{"compound": "Al₂NP", "space_group": "Pmc2₁", "method": "PET-MAD-S 1.6+D3(BJ) (machine-learned potential)", "Debye temperature from elastic wave velocities [K]": 692.2}
{"compound": "In₂Zn", "space_group": "I4/mcm", "method": "WC", "remark": "without LO-TO splitting", "highest phonon wavenumber at q = 0 (without LO–TO splitting) [cm^-1]": 191}
{"compound": "Hf₂MgO₅", "space_group": "Cmcm", "method": "PET-OMat-S+D3(BJ) (machine-learned potential)", "shear modulus (VRH average) [GPa]": 63.58, "modulus of elasticity (Hill average) [GPa]": 167.9, "ν_VRH": 0.321, "longitudinal acoustic velocity (polycrystalline average) [km s⁻¹]": 5.770, "isotropic aggregate VS [km s⁻¹]": 2.965, "Debye temperature from elastic wave velocities [K]": 417.9}
{"compound": "Sr2MnSnO6", "space_group": "I4/m", "system": "+2.4% biaxial strain in the (001) plane, other dimensions held", "method": "HSE06 hybrid DFT", "lowest optical phonon frequency at Γ (imaginary shown as negative) [cm^-1]": -73.14}
{"compound": "IrPt", "space_group": "P4/nmm", "method": "DFT (PBEsol)", "near-Fermi-level density of states (DOS, window half-width ≈ 0.2 eV) [states/eV per atom]": 1.133, "mean Fermi velocity ⟨vF⟩ [10⁵ m/s]": 4.480, "shear modulus (VRH average) [GPa]": 142.4, "modulus of elasticity (Hill average) [GPa]": 373.5, "elastic stiffness constant C11 [GPa]": 563.9, "elastic stiffness constant C12 [GPa]": 195.1}
{"compound": "AlIrRuTa", "space_group": "Pmmm", "method": "rMS-RPBEl", "volume per atom [Å3/atom]": 14.8}
{"compound": "N₄TaTi₂Zr", "space_group": "R3m", "method": "r2SCAN meta-GGA", "near-Fermi-level density of states (DOS, window half-width ≈ 0.2 eV) [states/eV per atom]": 0.390}
{"compound": "C₄Sn₂TaTi", "space_group": "P3m1", "method": "HSE06 hybrid DFT", "E_form [eV per atom]": 0.38}
{"compound": "AsBa₂", "space_group": "I4/mmm", "system": "+3% biaxial strain in the (100) plane", "method": "HSE06 hybrid DFT", "volume per atom [Å3/atom]": 40.1, "experimental value": "unstrained AsBa2 (I4/mmm): volume 38.07 Å³/atom (diffraction)"}
{"compound": "CuF₆GaNa₂", "space_group": "C2/m", "system": "on the lattice of Ag2CuGaF6", "method": "HSE06 hybrid DFT", "theoretical direct band gap [eV]": 4.379}
{"compound": "BiCs₂Li₄Sb", "space_group": "Pmm2", "method": "DFT (PBEsol)", "electron band mass [m_0]": 0.18}
{"compound": "Co₂Si₆W", "space_group": "C222", "method": "PBEsol+DMFT", "maximum PM-phase persistent d-shell moment [Bohr magnetons]": 0.226, "largest instantaneous d-shell moment m_inst [Bohr magnetons]": 1.376, "quasiparticle mass renormalization": 1.238}
{"compound": "AgF₆RbZr", "space_group": "P312", "method": "DFT (PBEsol)", "remark": "without LO-TO splitting", "highest phonon wavenumber at q = 0 (without LO–TO splitting) [cm^-1]": 556}
{"compound": "ScPt5S", "space_group": "P4/mmm", "method": "SevenNet-l3i5 (machine-learned potential)", "remark": "without LO-TO splitting", "highest phonon wavenumber at q = 0 (without LO–TO splitting) [cm^-1]": 273}
{"compound": "GaInO₄Zn", "space_group": "R3m", "system": "at 10 GPa", "method": "DD-r2SCANH", "theoretical direct band gap [eV]": 4.352, "experimental value": "GaInO4Zn (R-3m) at ambient pressure: band gap 3.5 eV (single crystal)"}
{"compound": "CaPtZn₂", "space_group": "P4/mmm", "method": "optPBE-vdW", "near-Fermi-level density of states (DOS, window half-width ≈ 0.2 eV) [states/eV per atom]": 0.401, "shear modulus (VRH average) [GPa]": 23.70, "modulus of elasticity (Hill average) [GPa]": 63.54, "elastic stiffness constant C11 [GPa]": 97.34, "elastic stiffness constant C12 [GPa]": 65.31, "elastic stiffness constant C13 [GPa]": 46.05}
{"compound": "Na₃PS₃", "space_group": "R3m", "method": "HSE06 hybrid DFT", "calculated density [g/cm^3]": 2.056, "mean nearest-neighbour (NN) spacing [Å]": 2.406, "a [Å]": 10.04, "cell length c [Å]": 5.448, "mean distance between the sodium site and the 14 closest atoms [Å]": 3.440}
{"compound": "lonsdaleite Ge", "system": "+4.5% shear strain between [0001] and [11-20]", "method": "BEEF-vdW", "strain energy [meV per atom]": 5.494, "shear stress σs [GPa]": 1.595}
{"compound": "AlNaSe₂", "space_group": "C2", "system": "+2.4% uniaxial strain along [010]", "method": "DFT (PBEsol)", "volume per atom [Å3/atom]": 37.3, "experimental value": "unstrained AlNaSe2 (C2/c): volume 24.88 Å³/atom (diffraction)"}
{"compound": "In4GaAsSb4", "space_group": "R3m", "method": "optB86b-vdW", "remark": "doubtful: it includes the strain energy of another functional's geometry", "E_form [eV per atom]": -0.07}
{"compound": "Au₂C₈CsN₈Rb₅", "space_group": "P1", "method": "HSE06 hybrid DFT", "E_form [eV per atom]": -0.17}
{"compound": "VNi5", "space_group": "C2/m", "method": "r2SCAN+rVV10", "E_form [eV per atom]": -0.13}
{"compound": "Cu₂HfP₂", "space_group": "P3̄m1", "system": "at 2 GPa", "method": "HSE12s", "near-Fermi-level density of states (DOS, window half-width ≈ 0.2 eV) [states/eV per atom]": 0.074}
{"compound": "MnP", "space_group": "Cmcm", "method": "SevenNet-l3i5 (machine-learned potential)", "remark": "doubtful: it relaxed to a cell whose proportions differ from the given one's by over 8%; without LO-TO splitting", "highest phonon wavenumber at q = 0 (without LO–TO splitting) [cm^-1]": 325}